crystal	symmetry	functional	average volume per atom [Å³/atom]	measured
Ba2Zn3	#71	r²SCAN+rVV10	29.0	-
Ba5Sr4Ca4	#87	r²SCAN+rVV10	54.9	-
Sc2AuZn	P4/mmm	r²SCAN+rVV10	18.7	-
KAu31S16	#166	B3LYP	26.9	-
Pr7Nb8VO32	#5	r2SCAN meta-GGA	13.3	-
LaNbSi	#129	r2SCAN meta-GGA	23.4	-
Pb2Zn(BO3)2	C2/m	r2SCAN meta-GGA	12.0	-
ZnRh2O4 spinel	-	r²SCAN+rVV10	10.9	volume = 11.12 Å³/atom (diffraction)
K2Se2O7	#15	r2SCAN meta-GGA	16.4	-
LiCaSb	#62	r²SCAN+rVV10	24.2	-
Li6AuIn	#166	r²SCAN+rVV10	16.6	-
Cu2MoBr6	#148	r²SCAN+D4	26.0	-